{"formula": "CdS", "sg": "P3m1", "xc": "HISS+SOC", "theoretical E_g (direct) [eV]": 2.571, "experiment": "CdS (P63mc): band gap 2.42 eV"}
{"formula": "ZnSe", "sg": "P42/mnm", "case": "-0.75% biaxial strain in the (100) plane", "xc": "r²SCAN", "reciprocal of the direction-averaged inverse hole effective mass [m₀]": 0.371, "E(ε) − E(0) [meV/atom]": 0.499, "mean in-plane stress σ_∥ (positive = tensile) [GPa]": -0.373, "experiment": "unstrained ZnSe (zincblende, F-43m): hole mass 0.6 m_e"}